Computed values

Mg₂Zn₃O₅ (space group R3m) / rigid-ion Morse (force field) / volume per atom 12 Å³ per atom
Ti₃MoSi₃Ge (space group Pm), (001) biaxial strain, ε = -2% / PET-MAD-S 1.6 (machine-learned potential) / volume per atom 15 Å³ per atom
smithsonite (ZnCO3) (space group R-3c), +1.5% biaxial strain in the (0001) plane / MACE-MPA-0 (machine-learned potential) / volume per atom 10 Å³ per atom; vs measured: unstrained ZnCO3 (R-3c): volume = 9.39 Å³/atom (diffraction)
Sr₂TiSnO₆ (space group I4/m), (001) biaxial strain, ε = -1.2% / PBE / volume per atom 13 Å³ per atom
L10 MnPd (space group P4/mmm) / PBE / volume per atom 15 Å³ per atom; vs measured: volume = 14.84 Å³/atom (diffraction)
V3BiSb (space group R-3m), +1% biaxial strain in the (0001) plane / r2SCAN / volume per atom 18 Å³ per atom
Bi₆Te₅Se (space group P3m1), (0001) biaxial strain, ε = -1% / PET-OMAD-S+D3(BJ) (machine-learned potential) / volume per atom 31 Å³ per atom
SiGe (space group Cm), (010) biaxial strain, ε = -2% / PBEsol / volume per atom 21 Å³ per atom